Calculated properties

At the r²SCAN level, HfTi2Mo3C6 in P6322 shows a volume per atom of 10 A^3/atom. According to r2SCANh, AlMg₁₅Si₁₅BAs₂₄P₈ in P1, #1 has a net magnetic moment μ of 0.0 μB per atom. According to r²SCAN, Ni₄Co₅ in I4/mmm, #139 has a maximum on-site magnetic moment of 1.97 μB, a magnetization of 1.44 T, a spin polarization ratio at the Fermi energy (absolute value) of 70 % and a min(E_non-FM) − EFM of 110 meV per magnetic atom. At the r2SCAN+U+rVV10 level, In₂Cu₂O₅ in Pna2₁, #33 shows a formation energy from the elements of -1.4 eV/atom. According to r2SCAN+rVV10, Ag in Amm2, #38 has a volume per atom of 19 A^3/atom. Measurements on Ag (Fm-3m) find a volume of 16.87 Å³/atom (diffraction). According to r²SCAN, Sn₁₅TcGe₈Si₇Te in P1, #1 has a formation energy from the elements of 0.2 eV/atom. At the r²SCAN level, Fe4Ni5Al10 in R-3m shows a formation energy from the elements of -0.5 eV/atom. According to an estimate of Ce³⁺'s light (PBEsol ΔSCF and a learned potential's force constants), KGdSiO4 in Pnma has an estimated Ce³⁺ Stokes shift of 0.46 eV and an estimated FWHM of each of the two Ce³⁺ emission bands at room temperature of 285 meV. According to r²SCAN, NiMgEr in P6̄2m, #189 (non-spin-polarized) has a volume per atom of 19 A^3/atom. At the r²SCAN level, Mn3Co12Ir17B in P3m1 (remark: the magnetic order is undecided) shows a maximum on-site magnetic moment of 3.84 μB, a magnetization of 0.00 T, a spin polarization ratio at the Fermi energy (absolute value) of 0.00 % and a min(E_non-FM) − EFM of -43 meV per magnetic atom. At the r²SCAN level, a GaNaGeO₄(100) slab in I4̄, #82 shows a surface energy of 1.1 J m⁻². At the r²SCAN level, HfPbO₃ in R3̄, #148 shows a formation energy from the elements of -2.7 eV/atom. At the r²SCAN level, LiCa2AlAs2Se in P2/m shows a mass density of 3.61 g cm⁻³, an energy relative to the most stable decomposition products of -31 meV/atom and a cohesion energy of 3.93 eV/atom. At the r²SCAN level, PbBe4TiO7 in F-43m shows an elastic shear modulus of 128 GPa and a Young's modulus of 319 GPa. At the r²SCAN level, CoWSi in Pnma, #62 (remark: the magnetic order is undecided) shows a maximum on-site magnetic moment of 0.37 μB, a magnetization of 0.00 T, a spin polarization ratio at the Fermi energy (absolute value) of 0.00 % and a min(E_non-FM) − EFM of -2 meV per magnetic atom. At the r²SCAN level, Li₂SiB₁₂C in Ima2, #46 shows a mass density of 2.40 g cm⁻³, an energy relative to the most stable decomposition products of 65 meV/atom and a cohesion energy of 5.79 eV/atom.